* CdSnGeAsP (I41md): r2SCAN+rVV10 V/N 26.1 Å³ per atom
* ScNbSi (Pnma, no. 62): r²SCAN V/N 18.3 Å³ per atom
* ZnBeTe2 (I-42d, no. 122): r2SCAN+rVV10 V/N 25.1 Å³ per atom
* SiSe (Cmc2_1, no. 36): r²SCAN V/N 25.6 Å³ per atom
* In2GeTe (I-42d): r2SCAN+rVV10 V/N 32.2 Å³ per atom
* Y3Ni3Ga8 (Cm): r²SCAN V/N 17.2 Å³ per atom
* ErTaO4 (C2/c, no. 15): r²SCAN V/N 12.0 Å³ per atom; vs experimental value: ErTaO4 (P2/c): volume 12.17 Å³/atom (diffraction)
* monoclinic V2O3: r2SCAN+U V/N 10.1 Å³ per atom; vs experimental value: volume 10.01 Å³/atom (diffraction)